Calculated properties

AgPt2 [I4/mmm] / GGA-PBEsol / density of states within about 0.2 eV of the Fermi level 1.171 states/eV per atom / mean Fermi velocity 3.380 10⁵ m/s / shear modulus (Hill average) 60.24 GPa / Young's modulus (Hill average) 165.4 GPa / elastic constant C11 368.7 GPa / elastic constant C12 127.9 GPa
AlIn6As6P [R3m], under biaxial strain of -2% in the (0001) plane / r²SCAN / energy relative to the unstrained cell 9.317 meV/atom / mean in-plane stress, positive in tension -2.792 GPa
TlAgS2 [R-3m] / HSE06 / computed band gap 0.00 eV; vs experimental value: TlAgS2 (phase not stated): band gap = 1.1 eV
Bi2ZnSr3O9 [P-3m1] / GGA-PBEsol / volume 14.0 Å³/atom
TaFeSr2O6 [Fm-3m] / r²SCAN (remark: doubtful: two programs disagree under PBEsol) / bulk modulus 177 GPa
AlGa3O6 [Cmc21] / HSE06 / computed smallest direct gap 3.985 eV; vs experimental value: Al0.5Ga1.5O3 (alloy, monoclinic beta, C2/m): band gap = 5.15 eV (film, XPS energy loss onset)
NiNbSi [P4/nmm] / SevenNet-0 (machine-learned potential) / bulk modulus 197 GPa
D03 Fe3Ge, ε_[111] = +1.5%, uniaxial / WC / net magnetic moment 1.30 μB/atom; vs experimental value: unstrained Fe3Ge (Fm-3m): saturation moment per atom = 1.323 μB (saturation magnetisation)
ReKBr6 [R-3] / LDA / density of states within about 0.2 eV of the Fermi level 0.599 states/eV per atom / spin polarisation near the Fermi level 97.04 % / largest spin moment on one atom 1.438 μB
Ag2PbGeS3Se [P21] / B1WC / computed band gap 1.85 eV
HfSc6GeN [F-43m] / MS-B86bl / density of states within about 0.2 eV of the Fermi level 1.095 states/eV per atom
TiNaCs2Cl6 [Fm-3m], under 3 GPa / SOGGA11 (remark: doubtful: the average over energy may be far from the value at the Fermi level itself, and can even change the other way) / density of states within about 0.2 eV of the Fermi level 0.817 states/eV per atom